- ZnS (P63mc), uniaxial ε_[1-100] = +1%, ε⊥ = 0: CAM-B3LYP theoretical VBM–CBM gap 5.93 eV [measured: unstrained ZnS (cubic, F-43m): band gap = 3.67 eV (298 K)]
- LaSeF (R-3m): AM05 theoretical VBM–CBM gap 2.20 eV [measured: LaSeF (P4/nmm): band gap = 2.3 eV (powder, diffuse reflectance)]
- TlInZnSiTe4 (I222): HISS theoretical VBM–CBM gap 0.66 eV
- CsInS2 (R-3m), on the lattice of TlInS2: WC theoretical VBM–CBM gap 2.13 eV
- SrTiO3 (P21/m): r2SCAN+D3(BJ)-ATM theoretical VBM–CBM gap 4.49 eV [measured: SrTiO3 (cubic perovskite, Pm-3m): band gap = 3.25 eV]
- AlInSi2O7 (C2): HSE theoretical VBM–CBM gap 5.52 eV
- GaAl2N2P (P3m1), -1.5% uniaxial strain along [11-20]: LDA theoretical VBM–CBM gap 0.00 eV
- SrCaMgS3 (C2/c): LDA theoretical VBM–CBM gap 2.28 eV
- wurtzite CdS (P63mc): rSCAN theoretical VBM–CBM gap 1.59 eV [measured: band gap = 2.4 eV (295 K)]
- LaHCl2 (R3m): HSE06+D3(BJ) theoretical VBM–CBM gap 5.60 eV
- RbCsMgCl4 (I4mm): DD-r2SCANH theoretical VBM–CBM gap 8.37 eV
- Ga2AlSb3 (I-4m2), +1.2% uniaxial deformation along [100]: SCAN0 theoretical VBM–CBM gap 1.46 eV
- KHf2N3 (P-3m1): HSE theoretical VBM–CBM gap 2.80 eV
- InCdGaF6 (P312), +1.2% biaxial strain in the (0001) plane: evGW0@r2SCAN theoretical VBM–CBM gap 5.69 eV
- NaSrSb (F-43m): LDA theoretical VBM–CBM gap 1.64 eV
- PbHfO3 (R3m): r²SCAN theoretical VBM–CBM gap 3.49 eV [measured: PbHfO3 (perovskite, Pbam): band gap = 3.4 eV (optical measurement)]
- rhombohedral Al4C3, -1% uniaxial deformation along [1-100]: r²SCAN theoretical VBM–CBM gap 1.57 eV [measured: unstrained Al4C3 (R-3m): band gap = 3.0 eV (approximate value)]
- RbLiZrF6 (P312): GGA-PBEsol theoretical VBM–CBM gap 7.21 eV
- CaAuZn2 (R3m): WC theoretical VBM–CBM gap 0.00 eV
- BaCaMo2N2 (P-4m2): HSE theoretical VBM–CBM gap 0.00 eV
- Hf3VN4 (Pmmm): HSE theoretical VBM–CBM gap 0.00 eV
- rock-salt InP (Fm-3m), -1% biaxial strain in the (110) plane: HSE theoretical VBM–CBM gap 0.00 eV [measured: InP (phase not stated): band gap = 1.35 eV (direct, unstrained)]
- BaZnSn (Cmcm): HSE theoretical VBM–CBM gap 0.00 eV
- Mg2NiN2 (C2/m), under biaxial strain of -1.5% in the (001) plane: r2SCAN+rVV10 theoretical VBM–CBM gap 0.00 eV
- MgZn4O5 (I4/m): HSE theoretical VBM–CBM gap 3.14 eV [measured: Mg0.2Zn0.8O (wurtzite, P63mc): band gap = 3.58 eV (film, 300 K, UV-Vis transmittance and reflectance)]
- ScNb2Mn3 (P4/mmm), at 4 gigapascals: r2SCAN+SOC theoretical VBM–CBM gap 0.00 eV
- TiAu3 (P4/mmm): AM05 theoretical VBM–CBM gap 0.00 eV
- Zn2SeS (P-4m2), SL with (m, n) = (1, 1): HSE theoretical VBM–CBM gap 2.78 eV
- Cd2Zn3O5 (Cm): r2SCAN0 theoretical VBM–CBM gap 2.59 eV [measured: Cd0.4Zn0.6O (alloy, wurtzite, P63mc): optical gap = 2.95 eV (direct, electrodeposited polycrystalline film, optical transmission)]
- TiRu7 (Fm-3m): BLYP theoretical VBM–CBM gap 0.00 eV
- Ba2AuCuAs2 (Amm2): HSEsol theoretical VBM–CBM gap 0.00 eV
- Co2FeAl (Fm-3m), -3% biaxial strain in the (001) plane: HISS theoretical VBM–CBM gap 0.00 eV